When alpha-MoGe2 (biaxially strained by -1.5% in the (001) plane) is calculated with DFT (PBEsol), the lattice parameter a is 6.227 angstrom, the cell length b is 3.383 angstrom, the lattice parameter c is 8.622 angstrom, the calculated density is 8.820 g cm⁻³, the average nearest-neighbor distance is 2.562 angstrom and the shortest center-to-vertex distance in the Mo coordination polyhedron is 2.569 angstrom. Experimentally, MoGe2 (Pnma) has a = 6.343, b = 3.451, c = 8.582 Å (diffraction, on the paper's own axes). Experimentally, unstrained MoGe2 (β, MoSi2 type, I4/mmm) has a density of 8.91 g/cm³ (calculated from X-ray cell).

When rocksalt PbSe (space group Fm-3m, cubic) is calculated with rev-vdW-DF2, the atomic volume is 29.4 Å^3/atom. As measured, PbSe (Fm-3m) has a volume of 28.67 Å³/atom (298 K, diffraction).

We ran DFT (PBEsol) on Sn2PbSi (space group P-4m2, tetragonal) (at the lattice parameters of Sn2GeSi) (remark: without LO-TO splitting) and found that its ω_max(Γ) is 369 cm-1.

When Sr2ZrHfO6 (space group P4/mmm, tetragonal) (at p = 8 GPa) is calculated with HSE06@PBE, the calculated minimum direct band gap is 5.716 eV.

We ran r2SCAN meta-GGA on In2Mn2N3Cl3 (space group P-6m2, hexagonal) and found that its net magnetization is 0.70 Bohr magnetons per atom.

We ran rev-vdW-DF2 on Si6C5Ge (space group P3m1, trigonal) (at p = 1.5 GPa) and found that its change in cell volume is -1.168 %.

We ran DFT (PBEsol) on HfTiV2O8 (space group Pm, monoclinic) (biaxially strained by +2.4% in the (010) plane, cell otherwise fixed) and found that its net magnetization is 0.17 Bohr magnetons per atom.

When D022 TaAl3 (space group I4/mmm) is calculated with WC, the density of states within about 0.2 eV of the Fermi energy is 0.166 states/eV per atom and the average electron speed at the Fermi level is 3.449 10⁵ m/s.

When W2S3Se (space group P3m1, trigonal) (+1% axial strain in the [11-20] direction) is calculated with PBE+D3(BJ), the lattice parameter a is 3.187 angstrom, the lattice parameter c is 12.28 angstrom, the calculated density is 8.297 g cm⁻³, the average nearest-neighbor distance is 2.427 angstrom, the shortest center-to-vertex distance in the S coordination polyhedron is 2.404 angstrom and the longest S bond length in the first coordination shell is 2.420 angstrom.

We ran DFT (PBE) on cubic Y2O3 (space group Ia-3) (-0.5% biaxial strain in the (001) plane) and found that its atomic volume is 15.1 Å^3/atom. Experimentally, unstrained Y2O3 (Ia-3) has a volume of 14.87 Å³/atom (diffraction).

When cotunnite-type CaH2 (space group Pnma, orthorhombic) ([001]–[100] shear strain: +2.25%) is calculated with revTPSS, the calculated minimum direct band gap is 4.227 eV.

We ran non-SCC DFTB (tight binding) on w-BN and found that its calculated energy band gap is 8.85 eV. Measurements on BN (hexagonal (α-BN), P63/mmc) find a band gap of 6.0 eV (approximate).

When Li3AuO2 (space group R-3c, rhombohedral) is calculated with DFT (PBE), the calculated density is 5.766 g cm⁻³, the average nearest-neighbor distance is 1.958 angstrom, the lattice parameter a is 6.123 angstrom, the lattice parameter c is 13.29 angstrom and the mean distance d_avg of the 2 nearest atoms from the Li site is 1.949 angstrom.

We ran PET-OMat-S (machine-learned potential) on W3Ge2Si4 (space group Cm) and found that its bulk modulus K is 198 GPa.

We ran DFT (PBEsol) on a nanosheet of GaSe (at the lattice parameters of GaTe) and found that its calculated energy band gap is 1.16 eV.

When a nanosheet of AlPN2 (in-plane strain: -0.8%, biaxial) is calculated with r2SCAN meta-GGA, the electron affinity is 4.14 eV.